When K$_{3}$BaBiTe (space group P-6m2, #187) is calculated with r2SCAN+rVV10, the crystallographic density D$_{x}$ is 4.25 g/cm^3 and the cohesive energy per atom is 2.72 eV/atom. As measured, NaCl (Fm-3m) has a cohesive energy of 153 kcal/mol (six-coordinate structure). As measured, NaCl (halite, Fm-3m) has a density of 2.17 g/cm³ (298 K). We ran r2SCAN+rVV10 on CsCl-type table salt and found that its crystallographic density D$_{x}$ is 2.39 g/cm^3 and its cohesive energy per atom is 3.22 eV/atom. When ThOSe (space group P4/nmm) is calculated with r2SCAN+rVV10, the total magnetic moment per atom is 0.0 Bohr magnetons per atom. When LiSrAuSnP (space group P4/nmm, #129) (pair: Au Li) is calculated with a learned potential, in random cells that it relaxed and DFT didn't, the MLIP ordering energy is 91 meV atom⁻¹. Measurements on RbSm2CuS4 (Cmcm) find a volume of 24.17 Å³/atom (diffraction). We ran DFT-r2SCAN on RbSm$_{2}$CuS$_{4}$ (space group Cmcm, #63) and found that its average volume per atom is 25 A^3/atom. We ran optB86b-vdW on NaInBr$_{3}$ (space group R-3, #148) and found that its average volume per atom is 31 A^3/atom. When LiNiMn$_{2}$O$_{6}$ (space group R3, #146) is calculated with r2SCAN+U, the total magnetic moment per atom is 0.0 Bohr magnetons per atom. When Na2CrAs (space group Cmcm) is calculated with r2SCAN+rVV10, the effective mass of electrons is 0.43 m_e. We ran PBEsol, for the best-conducting or the mean polarisation on LiCaHg (space group P-6m2, #187) (wavelength: 633, thickness: 10) and found that its first plasmon energy E$_{p}$ (best-conducting or mean polarisation) is 3.36 eV. When NaBr$_{2}$(ClO$_{2}$) (space group C2, #5) is calculated with DFT-r2SCAN, the average volume per atom is 27 A^3/atom. We ran DFT-r2SCAN on Ca$_{4}$Rh$_{3}$H$_{12}$ (space group Im-3m, #229) and found that its electron-phonon resistivity at 300 K is 4 μΩ cm. When Co$_{2}$BeSi (space group Fm-3m, #225) is calculated with a learned potential, quasi-harmonic to first order, on a structure that the potential relaxed and DFT didn't, the mean linear thermal expansivity at 300 K calculated with a machine-learned force field (MLFF) is 9.2 10⁻⁶/K, the MLIP-predicted mean CLTE, 300 K to 1000 K is 10.6 10⁻⁶/K, the MLIP-predicted mode-averaged Gruneisen parameter at T = 300 K is 1.73, the constant-volume temperature derivative of pressure at 300 K from a machine-learned force field is 6.12 MPa/K, the linear thermal expansion coefficient along the a axis at 300 K from a machine-learning potential is 9.2 10⁻⁶/K and the linear thermal expansivity parallel to b at T = 300 K (machine-learned force field) is 9.2 10⁻⁶/K.